First-principles data

compound; symmetry; system; functional; remark; result; experiment
cubic Rh; Fm-3m; -; r²SCAN; -; "unit cell dimension a 3.800 Å; crystal density 12.46 g/cm^3; mean NN distance 2.687 Å; shortest Rh–X distance (X in the first shell) 2.687 Å; maximum distance from Rh to its first-shell neighbors 2.687 Å"; a = 3.803 Å (fcc), density 12.41 g/cm³ (ccp, 293 K)
orthorhombic CoSiZr; Pnma; -; r²SCAN; -; "unit cell dimension a 6.454 Å; lattice constant b 3.845 Å; c 7.074 Å; crystal density 6.744 g/cm^3; mean NN distance 2.454 Å; shortest Co–X distance (X in the first shell) 2.324 Å"; -
cubic AgCuF3; Pm-3m; -; r²SCAN; -; "mean NN distance 2.134 Å; unit cell dimension a 3.942 Å; avg. NN distance at the Cu site (6 neighbors) 1.971 Å"; -
tetragonal CuRuW; I4mm; -; SG4; -; softest optical mode frequency at q = 0 (negative if unstable) 159.8 cm-1; -
SbS2H; R3m; -; r²SCAN+D3(BJ); -; "crystal density 4.899 g/cm^3; mean NN distance 2.441 Å; unit cell dimension a 3.708 Å; c 15.96 Å; avg. NN distance at the Sb site (3 neighbors) 2.141 Å"; -
trigonal Mo3S2Te4; P3m1; -; rev-vdW-DF2; -; V/N 23 Å³/atom; -
orthorhombic C16H8O3; P212121; -; r²SCAN+rVV10; doubtful; directionally averaged hole effective mass (harmonic mean) 5.424 mₑ; -
tetragonal Ga2Ir2Mg; P4/mbm; -; LDA; -; V/N 15 Å³/atom; -
rhombohedral NOSn6; R-3; on the lattice of V6NO; PBEsol; -; incompressibility 784 GPa; -
AgCd2AlSe4; I-42m; -; TASK; -; calculated electronic band gap 2.2 eV; -
orthorhombic CoNi4Pt; Pmmm; -; MACE-MPA-0 (machine-learned potential); -; softest optical mode frequency at q = 0 (negative if unstable) 84.99 cm-1; -
LaAgSeSO8; P3m1; +1.2% biaxial strain in the (0001) plane; PET-MAD-S 1.6 (machine-learned potential); -; V/N 16 Å³/atom; -
orthorhombic Al3S4; Cmmm; -; SCAN; doubtful: it includes the strain energy of another functional's geometry; E_f -1.1 eV atom⁻¹; -
rhombohedral LiSe2V; R3m; +1.5% biaxial strain in the (0001) plane; LDA; -; calculated electronic band gap 0.4 eV; -
monoclinic C6H7NO3; P21/m; -; PET-OMAD-S+D3(BJ) (machine-learned potential); -; softest optical mode frequency at q = 0 (negative if unstable) 39.31 cm-1; -
Co2O3; Ia-3; -; PBEsol; -; "Hill-averaged Poisson ratio 0.296; polycrystalline longitudinal elastic wave velocity v_l 8.129 km/s; isotropic aggregate V_S 4.374 km/s; Debye temperature derived from elastic moduli 709.6 K"; -
rutile O2V; P42/mnm; +3.38% shear strain between [110] and [001]; MS-B86bl; -; net spin moment 0.3 μB/atom; -
tetragonal Si2Ta2Zr; P4/mbm; -; PBEsol; -; V/N 16 Å³/atom; -
tetragonal Al2MgPd5; I4/mmm; -; HSE06; -; electronic DOS in a window of about ±0.2 eV centered on the Fermi energy 0.280 states/eV per atom; -
monoclinic Ag4AlGaY6; C2/m; +2.4% biaxial strain in the (010) plane; BEEF-vdW; -; electronic DOS in a window of about ±0.4 eV centered on the Fermi energy 0.914 states/eV per atom; -
tetragonal Ge2Rh2U; P4/nmm; -; r²SCAN; "not the ground state; doubtful"; E_f -0.7 eV atom⁻¹; -
orthorhombic Pb2SSe4Te3Zn6; Fmm2; -; PBEsol; -; V/N 27 Å³/atom; -
rhombohedral BiSe3Sn; R-3; +1.6% biaxial strain in the (0001) plane; optB88-vdW; doubtful: the gap is so narrow that the bands may be crossed or inverted; calculated lowest direct bandgap 0.029 eV; -
Mg2SnSiN4; Ama2; -; PET-OMat-S (machine-learned potential); -; E_f -0.7 eV atom⁻¹; -